Pb2HgZn2Te5 in R3m by MACE-MPA-0 (machine-learned potential) (remark: without LO-TO splitting) -> highest Γ-point phonon frequency 153 cm^-1
Pb2HgO2Cl2 in C2/m, (010) biaxial strain, ε = +2.4% by r2SCAN+rVV10 -> median of the optical transition energies 6.595 eV, strain energy 3.478 meV per atom, average of the two in-plane principal stresses (tension taken as positive) 1.208 GPa
MoNi9Sb2 in P4/mmm by MS2 -> DOS near EF (about ±0.4 eV) 0.956 states/eV per atom
Li14Mn2O9 in P-3, (0001) biaxial strain, ε = +2% by PBEsol -> highest spin moment of any atom 3.802 μB, strain energy 3.155 meV per atom, average of the two in-plane principal stresses (tension taken as positive) 2.682 GPa
BeMg2SeTe2 in Imm2, (010) biaxial strain, ε = +1.2% by PET-OMat-S (machine-learned potential) -> volume per atom 28.2 Å3/atom
BiSbO2Se in Cmmm, (001) biaxial strain, ε = -0.75% by r2SCAN -> volume per atom 17.7 Å3/atom
Ni4Sn in R-3m by TM -> magnetization M 0.38 μ_B/atom
SrMgSn2Se4 in Cmmm, (100) biaxial strain, ε = -1.5% by LDA -> volume per atom 24.4 Å3/atom
YCoFeGe2 in I-4m2 by MACE-MPA-0 (machine-learned potential) -> bulk modulus B 126 GPa
4Hc-tantalum diselenide, strained +6.75% in shear between [11-20] and [0001] by optB88-vdW -> DOS near EF (about ±0.4 eV) 0.692 states/eV per atom
Pb2MnZnO2SeS in P3m1 by vdW-DF-cx -> magnetization M 0.62 μ_B/atom
Na2TeF6 in P312 by SOGGA -> median of the optical transition energies 7.795 eV
YRh2GeP in I4mm by PBEsol -> DOS near EF (about ±0.2 eV) 0.537 states/eV per atom
scheelite-type lutetium orthovanadate, (110) biaxial strain, ε = -1.2% by MACE-MPA-0 (machine-learned potential) -> volume per atom 11.6 Å3/atom; vs observed: unstrained LuVO4 (I41/amd): volume 12.80 Å³/atom (298 K, diffraction)
SnGeSe4 in P-42c by r2SCAN -> median of the optical transition energies 4.910 eV
C17H15NO4 in P1, +2% biaxial strain parallel to (001), zero out-of-plane strain by B3LYP -> calculated bandgap energy 3.76 eV